DFT results

According to r2SCAN, CuGeNO (Pmc2₁) has an elastic constant (C44) of 100 GPa, an elastic constant (C55) of 20.2 GPa and an elastic constant (C66) of 41.5 GPa.

According to r2SCAN+U, Sr2CoTaO6 (Fm-3m) has a highest phonon frequency of 866 cm-1, a mean phonon frequency of 344 cm-1, a Debye temperature of the mean phonon frequency of 660 K, a widest phonon gap of 102 cm-1, a zero point energy of 64.0 meV/atom and an isochoric specific heat at 298 K of 0.379 J/(g K).

At the r2SCAN level, BaAl(BO3)F2 (P63/m) shows a volume of 12.1 Å³ per atom. As measured, it has a volume of 12.12 Å³/atom (diffraction).

According to r2SCAN, BaLaNbO₆Zn (P1) has an electronic permittivity of 4.82, an ionic permittivity of 34.2, a refractive index of 2.20, a birefringence of 0.040, a reflectance below the gap of 0.140 and an electronic polarisability of 17.7 Å³ per formula unit.